Computed values

* ordered SnMoS3.5Se0.5 (P3m1), under uniaxial strain of +1% in the [11-20] direction: PBE+D3(BJ) average volume per atom 19.9 Å3/atom
* alpha-BeSO4: LDA average volume per atom 11.2 Å3/atom; vs lab value: volume = 11.59 Å³/atom (diffraction)
* Ta3W3N4 (P4mm), -1% uniaxial strain along [110]: MACE-MPA-0 (machine-learned potential) average volume per atom 11.7 Å3/atom
* beta-quartz GeO2 (P6_222): PBE average volume per atom 16.9 Å3/atom; vs lab value: GeO2 (P42/mnm): volume = 9.23 Å³/atom (diffraction)
* In2Ga3PSb4 (R3m): PET-OMat-S (machine-learned potential) average volume per atom 30.8 Å3/atom
* ZnNa6Sb2 (C2/m): PBEsol average volume per atom 27.5 Å3/atom
* Ag: PBEsol average volume per atom 16.7 Å3/atom; vs lab value: volume = 17.05 Å³/atom (293 K, diffraction)
* Al2GaP2As (Imm2): PBEsol average volume per atom 21.2 Å3/atom
* Ca2NH (P-3m1), under uniaxial strain of -3% in the [0001] direction: PBEsol average volume per atom 15.3 Å3/atom; vs lab value: unstrained Ca2NH (Fd-3m): volume = 16.28 Å³/atom (293 K, diffraction)
* ZrSe2 (P-3m1), at 3 GPa: r²SCAN+rVV10 average volume per atom 23.9 Å3/atom
* ScSr2S3F (I4mm), at a pressure of 3 GPa: SevenNet-0 (machine-learned potential) average volume per atom 23.4 Å3/atom
* Cd2Sn2MgS5 (Imm2), +1.6% biaxial strain parallel to (010): PBEsol average volume per atom 21.4 Å3/atom
* Mo2FeRbO8 (P-3m1): LDA average volume per atom 15.5 Å3/atom
* Nb2EuK2O7 (I4/mmm): PBE+U average volume per atom 15.0 Å3/atom
* ZrN (P-6m2): PBE average volume per atom 12.5 Å3/atom; vs lab value: ZrN (Fm-3m): volume = 11.99 Å³/atom (diffraction)
* Nb2Se3 (P2_1/m), -0.5% biaxial strain parallel to (001): r2SCAN average volume per atom 20.5 Å3/atom; vs lab value: unstrained Nb2Se3 (P21/m): volume = 20.02 Å³/atom (diffraction)
* GeHfO4 (Cmmm): PBEsol average volume per atom 11.0 Å3/atom; vs lab value: GeHfO4 (I41/a): volume = 10.34 Å³/atom (diffraction)
* rock-salt LaTe (Fm-3m): PBEsol average volume per atom 32.6 Å3/atom; vs lab value: volume = 33.22 Å³/atom (diffraction)
* Ag2TeO3 (Pma2): rVV10 average volume per atom 16.2 Å3/atom; vs lab value: Ag2TeO3 (P21/c): volume = 15.13 Å³/atom (diffraction)
* GeSi3O8 (P2/m), +2% biaxial strain in the (001) plane: SevenNet-l3i5 (machine-learned potential) average volume per atom 8.6 Å3/atom
* ordered CdSe0.5Te0.5 (Cm), +1% biaxial strain parallel to (001): PET-OMAD-S (machine-learned potential) average volume per atom 31.4 Å3/atom
* tetragonal WB, -2% biaxial strain parallel to (001): MACE-MPA-0 (machine-learned potential) average volume per atom 10.3 Å3/atom; vs lab value: unstrained WB (I41/amd): volume = 10.27 Å³/atom (diffraction)
* Ga4Mo (Immm), at a pressure of 2 GPa: PBEsol average volume per atom 16.6 Å3/atom
* Sn2HfGeO8 (Pmmm), +0.8% biaxial strain parallel to (100): MACE-MPA-0 (machine-learned potential) average volume per atom 12.1 Å3/atom